Calculated properties

According to vdW-DF2, BiLu4P3 (Pm-3m) has a volume of 25 A^3/atom.
According to HSE06+D3(BJ), C8H7Cl4N2O2 (P21/m) (at 4.5 GPa) has a volume of 10 A^3/atom. Experiment gives C8H7Cl4N2O2 (P21/m) at ambient pressure a volume of 11.99 Å³/atom (100 K, diffraction).
According to LDA, BaNbO6PbTa (F-43m) has a volume of 13 A^3/atom.
At the r2SCAN level, CuHfPd (I4mm) (under biaxial strain of -1% in the (110) plane) shows a volume of 16 A^3/atom.